Computed values

[DFT (r2SCAN)] TbPdGa2 (space group Cmcm): avg. Bader charge (Tb) = 1.56 e, avg. Bader charge (Pd) = -1.12 e, avg. Bader charge (Ga) = -0.22 e
[DFT (r2SCAN)] MgAuGe (space group F-43m): average volume per atom = 20 A^3/atom
[GW (G0W0 from HSE06)] orthorhombic PdS2 (space group Pbca): computed energy band gap = 1.1 eV; vs experiment: band gap 0.8 eV (powder, upper end of quoted experimental range 0.7-0.8 eV)
[r2SCAN+SOC] Na2Rh2SnO6 (space group C2/m): r2SCAN E_g w/ SOC = 2.08 eV